First-principles data

| Crystal | Space group | Case | Functional | Volume [Å3/atom] | measured |
|---|---|---|---|---|---|
| AlB2As3 | P3m1 | - | DFT-PBEsol | 16.5 | - |
| ordered LaSe0.5S0.5At | Cm | - | PET-MAD-S 1.6+D3(BJ) (machine-learned potential) | 37.5 | - |
| ordered Ge0.5Si1.5C3 | Cm | at 5 GPa | r2SCAN+SOC | 9.6 | - |
| Hf2SiGe | Pmn21 | - | AM05 | 17.2 | - |
| Pt9AlGa2 | P-3m1 | - | mBEEF | 14.2 | - |
| MgLaCu2 | Fm-3m | +1.2% biaxial strain in the (111) plane | PET-OMAD-S (machine-learned potential) | 20.0 | - |
| Sn2S3Se | P-1 | +1.6% biaxial strain in the (100) plane | CHGNet 0.3.0+D3(BJ) (machine-learned potential) | 23.3 | - |
| Ag2MnZrSe4 | Fmm2 | - | DFT-HSE06 | 27.5 | - |
| CsCl-type RhZn | - | - | DFT-PBEsol | 13.1 | - |
| Mo5NbRh2 | P-4m2 | - | PET-OMAD-S (machine-learned potential) | 15.2 | - |
| Ti2GaN | R-3m | - | rev-vdW-DF2 | 13.0 | - |
| TaVCN | P-3m1 | - | rSCAN | 10.1 | - |
| CdS | P3221 | - | rev-vdW-DF2 | 21.7 | CdS (F-43m): volume 24.81 Å³/atom (diffraction) |
| GaAl2PSb2 | Imm2 | - | DFT-r2SCAN | 26.0 | - |
| FrPdSe2 | Cmcm | - | HISS | 41.6 | - |
| Tl2VF6 | Fm-3m | +1.6% uniaxial strain along [111] | DFT-r2SCAN | 17.2 | - |
| ilmenite-type LiNbO3 | - | - | HISS | 11.0 | volume 11.26 Å³/atom (diffraction) |
| Ge2Sn2Si3C | Amm2 | - | PET-MAD-S 1.6 (machine-learned potential) | 21.4 | - |
| Ta2Al3 | P4/m | - | DFT-r2SCAN | 16.2 | - |
| BaPtInSn2 | Imm2 | -1.6% biaxial strain in the (001) plane | DFT-r2SCAN | 26.7 | - |
| Si2CN4 | Aea2 | -1.2% uniaxial strain along [100] | HISS | 12.9 | - |
| Ca2MgPAs | Cmc2_1 | +2.4% biaxial strain in the (010) plane | PET-OMat-S (machine-learned potential) | 25.6 | - |
| cristobalite-type BAsO4 | I-4 | -2.4% biaxial strain in the (110) plane | DFT-PBEsol | 11.2 | unstrained BAsO4 (I-4): volume 11.26 Å³/atom (diffraction) |
| Zn2OSe | P3m1 | at 1 GPa | DFT-HSE06 | 17.0 | - |